DFT results

Crystal & Space group & measured & Functional & Result \\
\hline
Sr$_{3}$ScHf$_{2}$As$_{6}$ & No. 12 & - & r2SCAN+rVV10 & C$_{abs}$/V of a small sphere in water (400–700 nm) 18 μm²/μm³; C$_{abs}$/V of a small sphere in water (700–1350 nm) 6.2 μm²/μm³ \\
C$_{2}$H$_{14}$F$_{4}$N$_{2}$O$_{2}$V & No. 2 & - & r2SCAN+U+rVV10 & μ_V 0.73 μ_B \\
Nd2Br3 & C2/m & - & r2SCAN+rVV10 shifted to the HSE06 gap & long-wavelength refractive index 2.85; optical permittivity ε$_{opt}$ 8.12; refractive index at 589 nm 2.90; birefringence Δn at long wavelengths 0.211; birefringence (λ = 589 nm) 1.464; photon energy at which the direct absorption coefficient reaches 1 μm⁻¹ 1.09 eV \\
Th2Zn17-type Gd$_{2}$Co$_{17}$ & - & - & r²SCAN & ε″ (interband, 3 eV) 18; ε″ (interband, 5 eV) 5.8 \\
Li4Lu2O5 & Cmmm & - & r²SCAN & V/N 11.6 Å³/atom \\
LiWF$_{6}$ & No. 2 & - & r2SCAN+U & net magnetic moment μ 0.12 μ_B/atom \\
ScPd9Cu2 & P4/mmm & - & r²SCAN & ε″ (interband, 3 eV) 11; ε″ (interband, 5 eV) 6.5 \\
silver gallium telluride (AgGaTe$_{2}$) & No. 115 & AgGaTe2 (I-42d): bulk modulus 41.21 GPa (powder) & r2SCAN+rVV10 & dE_g/dP 54.9 meV/GPa; computed dE_g/d ln V -2.71 eV; computed slope of the minimum direct gap vs. ln(V/V$_{0}$) -2.71 eV; K 49.4 GPa \\